HSEsol predicts that KAgS [Pnma, #62] has a magnetic moment of 0.00 μB per atom.
PBE predicts that AgY2MnO6 [P21/c] has a largest atomic moment of 2.27 μB, a magnetisation of 0.19 T and a lead of parallel spins over the best other order of 27 meV per magnetic atom.
r2SCAN predicts that Mg2NBr [P4/nmm] has a magnetic moment of 0.00 μB per atom.
r2SCAN+rVV10 predicts that TcOF2 [Cc, #9] has a formation energy of -2.15 eV per atom.
r2SCAN+U gives Sr3LaFe4O12 [R-3c, #167] an energy to give off O2 of 1.39 eV per molecule and a mass that the first step gives off as O2 of 2.0 %.
r2SCAN linear response, mean field predicts that CsMnCl4 [P4/mbm, #127] (transition: Néel) has a mean-field Néel temperature by linear response of 512 K.
r2SCAN gives CsAgAlF6 [C2/c, #15] a volume of 15.6 Å³ per atom. Experimentally, CsAgAlF6 (Pnma) has a volume of 15.37 Å³/atom (diffraction).
r2SCAN+rVV10 predicts that Zr5Sn2Te2S10 [Cm, #8] has a formation energy of -1.41 eV per atom.
r2SCAN predicts that Sc2Co2In [P4/mbm, #127] has a density of 6.17 g/cm³, an energy above competing phases of 96 meV/atom, a cohesive energy of 4.28 eV/atom and a states at Fermi level of 0.78 per eV per atom.
r2SCAN predicts that ZrPtBe2 [Fm-3m] has a formation energy of -0.58 eV per atom.
r2SCAN gives Ni3BeGa2 [P4/mmm, #123] a formation energy of -0.36 eV per atom.
r2SCAN+U+rVV10 gives Tl2CoPdCl6 [P4/mmm] a calculated band gap of 0.79 eV.
r2SCAN predicts that ThFe5 [P6/mmm, #191] has a magnetic moment of 1.93 μB per atom.
r2SCAN gives Li2TcO3 [R-3c, #167] a density of 5.11 g/cm³ and a cohesive energy of 4.94 eV/atom.
r2SCAN+U predicts that NaCrF4 [C2, #5] has a volume of 12.3 Å³ per atom. Experiment gives NaCrF4 (P21/c) a volume of 12.66 Å³/atom (diffraction).
r2SCAN+U gives Cr5O12 [R32, #155] a formation energy of -1.77 eV per atom. As measured, Cr5O12 (Pbcn) has a formation enthalpy of -2888.9 kJ/mol, or -1.7613 eV/atom (298 K).
PBE gives KAsF6 [R-3m, #166] a density of 3.01 g/cm³, an energy above competing phases of -207 meV/atom and a cohesive energy of 3.77 eV/atom.
r2SCAN+rVV10 gives RbMo2Br7 [C2] a density of 4.69 g/cm³ and a cohesive energy of 3.31 eV/atom.
r2SCAN predicts that Ca3PCl3 [Pm-3m] has a volume of 26.2 Å³ per atom. In the lab, Ca3PCl3 (Pm-3m) shows a volume of 26.22 Å³/atom (diffraction).
r2SCAN predicts that SrO2 [P6_3/mmc, #194] has a formation energy of -2.01 eV per atom. In the lab, SrO2 (I4/mmm) shows a formation enthalpy of -633.4 kJ/mol (298 K).
r2SCANh predicts that Na2GeOSe2 [Cmc2_1, #36] has a calculated least direct gap of 3.24 eV, a density of 3.53 g/cm³ and an energy above competing phases of 21 meV/atom.
r2SCAN predicts that Ta6CN2 [P312, #149] has a shear modulus of 159 GPa and a Young's modulus of 406 GPa.
r2SCAN predicts that B5C2 [C2/m, #12] has a volume of 6.9 Å³ per atom.
r2SCAN+rVV10 gives Cs3AcBr6 [R-3c] a density of 4.00 g/cm³, an energy above competing phases of 58 meV/atom and a cohesive energy of 3.66 eV/atom.